Computed values

rVV10 gives a vanadium atom occupying a Pt lattice site in PtS₂O₈ in C2/m, #12 (1 in 4) a net μ_spin per cell of 1 μB and a highest spin moment of any atom of 0.879 μB.
MACE-MPA-0 (machine-learned potential) gives Rh4Pt5Zn in P4/mmm (remark: without LO-TO splitting) a maximum zone-center phonon frequency (no LO-TO splitting) of 197 1/cm.
r2SCAN meta-GGA predicts that Ti₂Ru₃Ga in P4/mmm, #123 has a unit cell dimension a of 3.059 Å, a lattice constant c of 9.038 Å, a D_calc of 9.204 g/cm^3, an average nearest-neighbor distance of 2.627 Å and a shortest interatomic distance of 2.617 Å.
r2SCAN meta-GGA gives a (110)-cut slab of IrIn₂ (about 9 Å thick) (remark: doubtful) a DOS within ~0.2 eV of EF of 0.442 states/eV per atom.
EV93 gives BaMgGe in Cmcm, #63 a DOS within ~0.4 eV of EF of 0.241 states/eV per atom.
DFT (PBEsol) predicts that a Se_B center in Pt₃B in P6₃22, #182 (1 in 6) (remark: doubtful) has a substitutional energy of 2.17 eV.
DFT (PBEsol) gives a Cl_N center (next to 3 Nb and 3 Ta) in TaNb₂CN₂ in P6̄m2, #187 (1 in 16) (remark: doubtful: two programs disagree under PBEsol) a substitutional energy of 5.44 eV.
HSE06+D3(BJ) gives an As_S center (site 1 of 6) in TaMoS₃Te in Pm, #6 (1 in 12) a substitutional energy of 2.06 eV.
MS1 predicts that Cr substituting for Ga in alpha-AgGaO2 in R-3m (1 in 7) has a net μ_spin per cell of 3 μB and a highest spin moment of any atom of 2.849 μB.
r2SCAN meta-GGA predicts that a neutral V_Fe center in CaFe₂Ni₃ in P6/mmm, #191 (36-atom cell, from the pure elements) has a defect formation enthalpy ΔHf of 1.24 eV.
r2SCAN meta-GGA predicts that a Nb_Sc center in ScFe₄Ga in F4̄3m, #216 (1 in 4) (remark: doubtful) has a net μ_spin per cell of 33.41 μB.
SCAN+rVV10 predicts that SrAu₂SiSe₄ (100) in I222, #23 (16.4 Å film) (remark: doubtful: it includes the strain energy of another functional's geometry) has a specific surface energy of 0.53 J m-2.
HSE06 hybrid DFT predicts that a neutral V_La center in La₃MoO₆ in R3̄, #148 (40-atom cell) (remark: not the ground state) has a theoretical largest gap near EF of 1.745 eV, a theoretical HOMO-LUMO energy gap ΔEHL of 1.745 eV, a net μ_spin per cell of 9 μB and a highest spin moment of any atom of 1.799 μB.
r²SCAN+SOC predicts that tungsten diboride (112̄0) in R3̄m, #166 (7.5 Å film) (remark: doubtful: it includes the strain energy of another functional's geometry) has a specific surface energy of 3.04 J m-2.
HISS gives YSeO₃F (010) in P2₁/m, #11 (14.0 Å film) a theoretical band gap of 6.18 eV.
MVS predicts that Re substituting for Ga in hexagonal InGaO3 in P63/mmc (1 in 6) (remark: doubtful: the moment doesn't fit the electron count, so bands are partly filled on this k-mesh) has a net μ_spin per cell of 3.538 μB and a highest spin moment of any atom of 2.639 μB.
HSE06 hybrid DFT predicts that a neutral Sc_Sr center in Sr₂ScRuO₆ in C2/m, #12 (30-atom cell, from the pure elements) (remark: not the ground state; doubtful: it includes the strain energy of another functional's geometry) has a defect formation enthalpy ΔHf of -0.29 eV.
DFT (PBEsol) predicts that Pt3O4 in Pm-3n has a theoretical band gap of 0.00 eV.
r2SCAN meta-GGA gives Y3ScAl4O12 in Pm (remark: doubtful) a CBM effective mass of 4.82 mₑ.
TM gives a (100)-cut slab of Mg₂TaN₃ (about 10 Å thick ({11-20} on the underlying hexagonal axes)) an electron affinity χ of 2.08 eV.
AM05 gives CaMnIrO4 in P2/m a DOS within ~0.4 eV of EF of 0.290 states/eV per atom, a degree of spin polarisation around EF of 81.22 % and a highest spin moment of any atom of 3.607 μB.
DFT (PBEsol) gives TaNb₂C₂ (112̄0) in R3̄m, #166 (6.3 Å film) a specific surface energy of 3.52 J m-2.
DFT-LDA gives CuZnGaS₃ in Cm, #8 a CBM effective mass of 0.12 mₑ.
GFN1-xTB (tight binding) predicts that a neutral V_Se center (site 2 of 4) in TaW₂MoSe₈ in P6̄m2, #187 (36-atom cell) has a DOS within ~0.4 eV of EF of 0.310 states/eV per atom.
HSE06 hybrid DFT predicts that Hf₃SnO₈ in P2, #3 has a mixing energy relative to SnO₂ and HfO₂ in the Pbcn structure of 9.751 meV/atom.
Experimentally, CdS (P63mc) has an ionisation energy of 7.26 eV (photoemission). r2SCAN meta-GGA gives cadmium monosulfide (001) in P4₂/mnm, #136 (10.4 Å film) an ionisation energy of 6.10 eV.
DFT (PBEsol) gives HfZrRuCo in F4̄3m, #216 an elastic stiffness constant C12 of 133.3 GPa, an elastic stiffness constant C44 of 64.66 GPa, a highest spin moment of any atom of 0.842 μB, a Poisson's ratio from the Hill-averaged bulk and shear moduli of 0.335, a polycrystalline P-wave velocity of 4.929 km s⁻¹ and a transverse elastic wave velocity in the polycrystal of 2.456 km s⁻¹.
r2SCAN meta-GGA gives Nb substituting for Ti in NiTi in Pnma (1 in 16) a substitutional energy of 0.63 eV.
HSE06 hybrid DFT gives Ta substituting for Nb (site 2 of 6) in Nb6WCN6 in P3m1 (5.56% Ta) a DOS within ~0.4 eV of EF of 0.089 states/eV per atom.
r2SCAN meta-GGA gives Pb substituting for Ag (next to 12 Ag) in Ag3Cu2 in R-3m (1 in 21) (remark: doubtful) a substitutional energy of 0.61 eV.
rev-vdW-DF2 gives an ultrathin sheet of Hf₃S₄Se₂ in P31m, #157 (3 layers) (remark: doubtful) an electron affinity χ of 5.40 eV.
DFT-LDA gives a Nb_Zr center in Hf₂ZrIrAu₂Al₃ in Amm2, #38 (1 in 4) (remark: doubtful: it includes the strain energy of another functional's geometry) a substitutional energy of 1.18 eV.